At the DFT (r2SCAN) level, rhombohedral BeHfO3 (R-3c) shows a theoretical band gap of 5.24 eV.
According to hybrid DFT (HSE06), CuNbO3 (R-3c) has a theoretical band gap of 1.49 eV. As measured, CuNbO3 (C2/m) has a band gap of 2.0 eV.
According to hybrid DFT (HSE06), CsPaO3 (Pm-3m) has a theoretical band gap of 4.78 eV.
According to hybrid DFT (HSE06), monoclinic LaLu3Te6 (C2/m) has a theoretical band gap of 1.39 eV.